First-principles data

- ordered Sn0.5Ge0.5Se2, antimony-for-tin substitution in a sheet, 1-in-4 replacement: HSE06 calculated max. energy gap near EF 0.528 eV, calculated gap between the highest occupied and lowest unoccupied levels 0.000 eV
- NbMo2ReTe8 (space group Pmm2), Bi substituting for Te (site 4 of 4), 1 in 32: r2SCAN-L calculated max. energy gap near EF 0.304 eV, calculated gap between the highest occupied and lowest unoccupied levels 0.000 eV
- cordierite (Mg2Al4Si5O18): GW (G0W0@r2SCAN) calculated max. energy gap near EF 7.898 eV, calculated gap between the highest occupied and lowest unoccupied levels 7.898 eV
- β-As2Te3 (space group R-3m), Pb substituting for As, 1 in 14: HSE06+D3(BJ) calculated max. energy gap near EF 0.683 eV, calculated gap between the highest occupied and lowest unoccupied levels 0.000 eV; vs expt.: undoped As2Te3 (C2/m): band gap = 1.0 eV (298 K)
- CuCNS (space group P63mc), Co substituting for Cu, 1 in 8: DD-RSH-CAM calculated max. energy gap near EF 3.793 eV, calculated gap between the highest occupied and lowest unoccupied levels 3.793 eV, total spin magnetic moment of the cell 2 μB, highest spin magnetic moment among all atomic sites 1.934 μB; vs expt.: undoped CuCNS (P63mc): band gap = 3.6 eV
- monoclinic Ga4Al3P2As5 (space group Cm), neutral missing arsenic atom (site 5 of 5), 42 atoms/cell: DD-r2SCANH (remark: doubtful) calculated max. energy gap near EF 0.898 eV
- trigonal Mg2VI6 (space group P-31m), neutral missing iodine atom, 27 atoms/cell: HSE06+D3(BJ) (remark: doubtful) calculated max. energy gap near EF 1.291 eV
- indium phosphide (InP): PBEsol calculated max. energy gap near EF 0.559 eV, calculated gap between the highest occupied and lowest unoccupied levels 0.559 eV; vs expt.: band gap = 1.34 eV (zincblende, 300 K, direct)